compound, symmetry, case, functional, remark, result, lab value
SbSBr, Pnma, +1.2% biaxial strain in the (100) plane, DFT (LDA), -, calculated energy gap 1.35 eV, "unstrained SbSBr (Pnma): optical gap = 2.2 eV (approximate, light absorption)"
hexagonal Ca2 H3 O6 P1, P-62m, -, DFT-PBEsol, -, average electron effective mass 0.50 m0, -
AlB2-type holmium diboride, -, +1% biaxial strain in the (0001) plane, PBE+U, -, magnetization M 1.35 μ_B/atom, "HoB2 (P6/mmm): net moment = 3 μB/atom (in a field of 5 T, at 2 K, by magnetisation, on a single crystal)"
tetragonal Ge2 Si1, I4/mmm, -, DFT-PBE, -, ΔEf 0.40 eV per atom, -
orthorhombic As1 Ga1 In3 Sb3, Pmm2, -, PET-MAD-S 1.6 (machine-learned potential), -, ΔEf -0.24 eV per atom, -
Br2 Hf1 N2 Zr1, -, atomically thin sheet, DFT-HSE06, -, "calculated direct gap Eg,dir 3.321 eV", -
hexagonal Al1 In1 O7 Zn4, P63/mmc, -, SevenNet-0 (machine-learned potential), -, ΔEf -1.80 eV per atom, -
HfIr2NiSi4, Pm, -, WC, -, average DOS within approximately ±0.2 eV of the Fermi level 0.512 states/eV per atom, -
Pb2HgZnS4, Cm, -, DFT-PBEsol, -, average distance from the Pb site to the atoms in its nearest-neighbour shell 2.877 Å, -
LiPd2Mg, Fm-3m, -, PET-OMat-S (machine-learned potential), -, longitudinal wave speed cL in a polycrystal 4.373 km s⁻¹; aggregate shear-wave velocity VS 2.269 km s⁻¹; Debye temperature from elastic constants 307.5 K, -
Mo3Se2S4, -, sheet, GFN1-xTB (tight binding), -, mean in-plane stiffness (2D Young's modulus) 77.81 N/m, -
trigonal ordered WS0.5Se1.5, P3m1, -, PBE+D3(BJ), -, volume per atom 19.2 Å3/atom, -
rock-salt ZrN, Fm-3m, -1.2% biaxial strain in the (001) plane, DFT-PBEsol, without LO-TO splitting, highest-frequency Γ mode without LO–TO splitting 535 cm^-1, -
orthorhombic Nb1 O4 Ru1, Cmmm, "+2.4% biaxial strain in the (100) plane, other dimensions held", DFT-PBE, -, average DOS within approximately ±0.2 eV of the Fermi level 0.648 states/eV per atom; spin polarization P close to the Fermi level -6.92 %; maximum site-projected spin moment 0.100 Bohr magnetons, -
trigonal zinc sulphide, P3m1, -, DFT-PBE, -, a 3.850 Å; cell parameter along the c axis 50.33 Å; volumetric mass density 4.007 g/cc; ⟨dNN⟩ 2.358 Å; shortest S nearest-neighbour distance 2.357 Å; longest S bond length in the first coordination shell 2.362 Å, "ZnS (wurtzite, P63mc): density = 4.1 g/cm³ (synthetic)"
monoclinic lithium iridate, C2/m, +3% uniaxial strain along [001], DFT-PBEsol, -, volume per atom 12.9 Å3/atom, -